Experimentally, unstrained Mn2Sb2Yb (trigonal CaAl2Si2-type, P-3m1) has an ordered moment of 3.6 μB (for Mn, neutron diffraction). With r2SCAN+rVV10, we obtain for Mn2Sb2Yb in P-3m1 (-2% biaxial strain in the (0001) plane) (remark: 4f levels left out; 4f moments left out) a max. atomic spin moment ms of 4.168 μB, a strain energy Es of 6.590 meV/atom and a mean in-plane stress σ∥ (positive = tensile) of -2.103 GPa.